First-principles data

Na<sub>2</sub>LiMnH<sub>6</sub> [Fm-3m] | r²SCAN | computed energy gap 0.8 eV
lithium borohydride [P4<sub>2</sub>/m] | r²SCAN | volume 9 Å³ per atom
delafossite EuCuO<sub>2</sub> | the Hubbard-I limit (on PBEsol, with multiplets scaled to measurement) | charge transfer energy Δ<sub>CT</sub> from the occupied bands to the 4f shell 2.33 eV | valency of the lanthanide ion within Hubbard-I 3
Sc5Zr2S8 [I4/mmm], (110) surface | r²SCAN+rVV10 | surface energy 0.8 J/m²